First-principles data

Task: estimate the r2SCAN meta-GGA result for PbTe2 (I4/mcm).
Answer: mean atomic volume 33.8 Å^3/atom

Q: What does DFT (PBEsol) give for gallium phosphide (GaP)?
A: The mean atomic volume is 20.1 Å^3/atom.
Experiment gives GaP (F-43m) a volume of 20.24 Å³/atom (diffraction).